First-principles data

Formula; Space group; Case; Functional; Remark; Result; experiment
chalcopyrite AlAgS2; -; -; PBEsol+D3(BJ); -; mean atomic volume 20 Å³/atom; volume = 20.80 Å³/atom (diffraction)
tetragonal GaAgMg2Te4; I-42m; -; AM05; -; formation energy from the elements -0.5 eV/atom; -
tetragonal Co2TaMg; P4/mmm; +1.6% biaxial strain in (001), no Poisson relaxation; HISS; -; calculated bandgap energy 0.0 eV; -
BaNi3Zn2; P6/mmm; -; r2SCAN; -; ρλ along the c-axis 8.119 10⁻¹⁶ Ω m²; -
orthorhombic AlCuW2; Pmmm; -; BEEF-vdW; without LO-TO splitting; maximum zone-center phonon frequency (no LO-TO splitting) 343 cm⁻¹; -
rhombohedral LaCaNO; R3m; -; HSE06; -; calculated bandgap energy 2.9 eV; -
Pt2AuZn3; P4/mmm; at 4.5 GPa; HSE06; -; mean atomic volume 14 Å³/atom; -
triclinic AlLuCdSe3Te; P1; -; r2SCAN; -; hole effective mass (harmonic mean over directions) 1.316 mₑ; -